First-principles data

SevenNet-0 (machine-learned potential) predicts that Co3PtGe4 in C2/m has a modulus of rigidity (Hill average) of 36.37 GPa, a Hill Young's modulus EH of 101.0 GPa, a polycrystalline Poisson's ratio ν (Hill average) of 0.389, a polycrystalline P-wave velocity of 4.519 km s⁻¹, a shear sound speed (polycrystalline) of 1.927 km s⁻¹ and a Debye temperature ΘD from the average sound velocity of 268.8 K.
HSE06+D3 predicts that SnPt2S3Se3 in P3m1 (-2.4% biaxial strain in the (0001) plane) has a computed band gap of 1.2 eV.
MACE-MPA-0 (machine-learned potential) gives the strontium iron niobium oxide Sr2FeNbO6 in I4/m (remark: not the ground state) a lowest optical-branch frequency at the BZ center (negative for an imaginary mode) of -52.63 cm^-1.
HSE06 gives the Ti-Mn-Ir-Ru compound TiMnIrRu in P42/mmc a computed band gap of 0.0 eV.
r²SCAN predicts that the Pt-Cd compound Pt3Cd7 in Im-3m has a V/N of 21 Å3/atom.
r2SCAN+D3(BJ) gives Kr in Fm-3m (under 6 GPa) a V/N of 30 Å3/atom.
DD-r2SCANH gives YbSbO4 in I41/amd (remark: 4f levels left out) a computed band gap of 5.3 eV.
PBEsol gives the scandium palladium telluride ScPd6Te in P4/mmm an enthalpy of formation of -0.5 eV atom⁻¹.
v2-sregTM gives the manganese palladium nitride MnPdN2 in I-42d (-1.2% [100] uniaxial strain) an electronic DOS in a window of about ±0.2 eV centered on the Fermi energy of 0.768 states/eV per atom.
r²SCAN gives the barium niobium arsenide BaNbAs2 in R-3m an enthalpy of formation of -0.9 eV atom⁻¹.
HSE06+D3 predicts that C2H8ClNOGe in P-1 (under 4.5 GPa) has a unit-cell parameter a of 5.312 angstrom, a b-axis lattice constant of 5.929 angstrom, a c-axis lattice parameter of 8.268 angstrom, a calculated density of 2.312 g/cm³, an average nearest-neighbor distance of 1.307 angstrom and a min. H–1NN distance of 1.084 angstrom.
PBEsol predicts that the lithium beryllium silicide Li2BeSi in F-43m has an electron effective mass m* of 0.43 mₑ.
r²SCAN predicts that Ti2CrCoPt2Al2 in P-4m2 (remark: doubtful) has an electronic DOS in a window of about ±0.4 eV centered on the Fermi energy of 0.364 states/eV per atom, a spin polarisation near the Fermi level of 85.82 % and a largest atomic spin magnetic moment of 1.545 Bohr magnetons.
LDA predicts that the Ta-Cr compound TaCr8 in I4/mmm has an electronic DOS in a window of about ±0.2 eV centered on the Fermi energy of 0.663 states/eV per atom.
When PbS (Fm-3m) is measured, the volume is 25.98 Å³/atom (200 K, diffraction). LDA gives the lead sulfide PbS in I4/mmm a V/N of 25 Å3/atom.
r²SCAN gives the Au-Cu compound Au2Cu in Cmcm (+2% (001) biaxial strain, out-of-plane dimension fixed) an electronic DOS in a window of about ±0.2 eV centered on the Fermi energy of 0.272 states/eV per atom, an elastic strain energy of 11.10 meV atom⁻¹ and a mean in-plane normal stress in the tension-positive convention of 5.563 GPa.